First-principles data

formula & symmetry & measured & functional & net spin moment [μB per atom] \\
\hline
Sr2CaAsN & Imma & - & r2SCAN+rVV10 & 0.00 \\
ordered Sr0.25Ca0.75O & Cmmm, No. 65 & - & r²SCAN & 0.00 \\
delafossite CuFeO2 & R-3m & saturation moment per atom = 1.25 μB (delafossite, rhombohedral, powder, in a saturating field, 8 K, pulsed-field magnetization) & r2SCAN+U & 0.00 \\
HfVMo & Imma & - & r²SCAN & 0.00 \\